Simulation summary

Formula; Symmetry; System; Method; Remark; Highest zone-center phonon [cm⁻¹]; expt.
PdSnSb2; Cmmm; -; LDA; without LO-TO splitting; 190; -
BaSrCdB2O6; Cm; -; PBEsol; without LO-TO splitting; 1239; -
Ti2NbSi3; P-6m2; -; PBEsol; without LO-TO splitting; 420; -
orthorhombic WPdPt; Cmcm; on the lattice of WPdNi; r2SCAN; without LO-TO splitting; 296; -
rhombohedral Mg2Ni3As; R-3m; -; HSE06; without LO-TO splitting; 354; -
Ga3InNAs3; Pmm2; -; PET-OMat-S (machine-learned potential); without LO-TO splitting; 402; -
cubic BAs; F-43m; +2% biaxial strain in the (110) plane, other dimensions held; PBEsol; without LO-TO splitting; 674; unstrained BAs (zinc blende, F-43m): highest zone-centre phonon = 698 cm⁻¹ (single crystal, 294 K, Raman spectroscopy)
orthorhombic TiMo2TaSi4; Pmm2; +3% uniaxial strain along [010], other dimensions held; r2SCAN; without LO-TO splitting; 385; -
orthorhombic Ca4N2Se; Cmcm; -; PBEsol; without LO-TO splitting; 502; -
monoclinic WAlO4; C2/m; +1.5% shear strain between [100] and [010]; PBEsol; without LO-TO splitting; 874; -
cubic ordered In0.75Ga0.25P; P-43m; -; PBEsol; without LO-TO splitting; 328; -
cubic CaSrMgMoO6; F-43m; -; r2SCAN+D3(BJ); without LO-TO splitting; 877; -
monoclinic Cd2Si2PSbAs2; C2; +1% uniaxial strain along [010]; HSE06; without LO-TO splitting; 459; -
tetragonal ordered Mg0.4Cd0.6Se; I-4m2; +1% biaxial strain in the (001) plane, other dimensions held; r2SCAN; without LO-TO splitting; 308; -
orthorhombic BaAu2SnSe4; I222; -; r2SCAN; without LO-TO splitting; 231; -
monoclinic Au2In2SeS3; Cm; -; HSE06; without LO-TO splitting; 342; -
tetragonal MgRu2Ge2; I4/mmm; -; HISS; without LO-TO splitting; 311; -
tetragonal Ag2InGaSe4; I-42m; -; r2SCAN; without LO-TO splitting; 249; -
cubic ScPt7; Fm-3m; -; HSE06; without LO-TO splitting; 218; -
AuGeAs; R3m; -; PBEsol; without LO-TO splitting; 326; -
trigonal Cd2Ga2S5; P-3m1; -; HSE06+D3; without LO-TO splitting; 460; -
orthorhombic Zr3PdAu5Al3; Imm2; -; r2SCAN; without LO-TO splitting; 245; -
hexagonal BP; P-6m2; -3% uniaxial strain along [1-100], other dimensions held; r2SCAN+rVV10; without LO-TO splitting; 1049; unstrained BP (zinc blende, F-43m): highest zone-centre phonon = 794 cm⁻¹ (300 K, Raman scattering)
Al6P5As; P3m1; -; PET-OMAD-S+D3(BJ) (machine-learned potential); without LO-TO splitting; 477; -